crystal, space group, system, functional, remark, result, lab value
ordered K0.5Na2.5Sb, "P3m1, no. 156", -, r2SCAN, -, "harmonic mean of the directional hole effective masses 0.747 m_e; energy of mixing ΔE_mix (reference states: Na3Sb and K3Sb, both in space group P63/mmc) 9.307 meV per atom", -
InOBr, "Pmmn, no. 59", "2D sheet, 2L", rev-vdW-DF2, doubtful, harmonic mean of the directional hole effective masses 1.338 m_e, -
Y3Lu2AlO9, "P31m, no. 157", -, LDA (VWN), -, harmonic mean of the directional hole effective masses 1.034 m_e, -
tetragonal SrHfO3, "I4/mcm, no. 140", -, LDA, doubtful, harmonic mean of the directional hole effective masses 2.496 m_e, -
Al4AsPSb2, Pm, -, PBE+D4, -, "harmonic mean of the directional hole effective masses 0.326 m_e; highest Γ-point phonon frequency of the simulation cell 412.9 cm-1; energy of mixing ΔE_mix (reference states: Al2AsSb and Al2PSb, both in space group Pmn21) 1.842 meV per atom", -
ScInGa2O6, "R3, no. 146", -, PBEsol, doubtful, harmonic mean of the directional hole effective masses 1.905 m_e, -
Hf2ZrS4Se2, "C2/m, no. 12", "2D sheet, 2L", r²SCAN+D3(BJ), -, harmonic mean of the directional hole effective masses 0.243 m_e, -
Sc3InGa2N6, "P2/m, no. 10", -, PBE, -, harmonic mean of the directional hole effective masses 0.598 m_e, -
PbGeTi2O6, I4mm, -, PBE, -, harmonic mean of the directional hole effective masses 0.849 m_e; highest Γ-point phonon frequency of the simulation cell 834.6 cm-1, -
ordered Al0.75In0.25P0.5As0.5, "Fmm2, no. 42", -, PBEsol, -, "harmonic mean of the directional hole effective masses 0.241 m_e; energy of mixing ΔE_mix (reference states: In2PAs and Al2PAs, both in space group P-4m2) 2.539 meV per atom", -
2H-WSSe, "P6_3mc, no. 186", -, PBE, -, harmonic mean of the directional hole effective masses 0.731 m_e, -
Pb2SeTe, R-3m, -, PBEsol, -, harmonic mean of the directional hole effective masses 0.103 m_e, -
Sn2SiGeO8, P1, -, PBE, doubtful, harmonic mean of the directional hole effective masses 7.041 m_e, -
In3Ga2As5, Imm2, -, r2SCAN, doubtful: the gap is so narrow that the bands may be inverted, harmonic mean of the directional hole effective masses 0.054 m_e, -
Sb2SeTe2, "R3m, no. 160", -, LDA, -, harmonic mean of the directional hole effective masses 0.418 m_e, -
WMoS2Se2, Cm, "sheet, 2 layers", PBEsol, -, harmonic mean of the directional hole effective masses 1.062 m_e, -
K5Sr2Sb3, "I4/mmm, no. 139", -, PBEsol, doubtful, harmonic mean of the directional hole effective masses 0.513 m_e, -
B2Al2AsPSb2, "R3m, no. 160", -, PW91, -, harmonic mean of the directional hole effective masses 0.247 m_e, -
γ-InSe, -, -, r²SCAN+D3(BJ), -, harmonic mean of the directional hole effective masses 0.221 m_e, "hole mass = 0.73 m_e (3-layer polytype, in the basal plane, photoluminescence of acceptor levels)"
3R-MoS2, -, "2D sheet, 2L", LDA (VWN), -, harmonic mean of the directional hole effective masses 0.979 m_e, -
LaScYSbO6, "R3, no. 146", -, LDA, -, harmonic mean of the directional hole effective masses 4.140 m_e, -
Ga3Al2N5, Cm, -, PBEsol, -, harmonic mean of the directional hole effective masses 0.492 m_e, -
ordered W0.5Mo0.5S1.5Se0.5, "Cm, no. 8", "2D sheet, 2L", PBE, -, harmonic mean of the directional hole effective masses 1.159 m_e, -
Sc3InAlN5, I4mm, -, LDA, doubtful: the gap is so narrow that the bands may be inverted, harmonic mean of the directional hole effective masses 0.336 m_e, -
ordered Mg0.5Zn0.5GeO3, "R3, no. 146", -, LDA, -, harmonic mean of the directional hole effective masses 2.078 m_e, -
WMoO6, Pmc21, -, PBEsol, -, harmonic mean of the directional hole effective masses 1.683 m_e, -
24H-CdI2, -, "2D sheet, 4L", PBE+D3(BJ), -, harmonic mean of the directional hole effective masses 0.621 m_e, -
MgHgI4, P21/m, "sheet, 1 layer", PBE+D3(BJ), doubtful, harmonic mean of the directional hole effective masses 0.826 m_e, -
ordered In0.5Ga0.5S, "P-3m1, no. 164", "2D sheet, 3L", PBE+D3, -, harmonic mean of the directional hole effective masses 4.623 m_e, -
La2YNbO7, "Ama2, no. 40", -, PBEsol, -, harmonic mean of the directional hole effective masses 1.609 m_e, -
CaMgGe4O10, "P1, no. 1", -, PBE, doubtful, harmonic mean of the directional hole effective masses 3.903 m_e, -
In2HfSiO7, "Cm, no. 8", -, PBE, doubtful, harmonic mean of the directional hole effective masses 2.803 m_e, -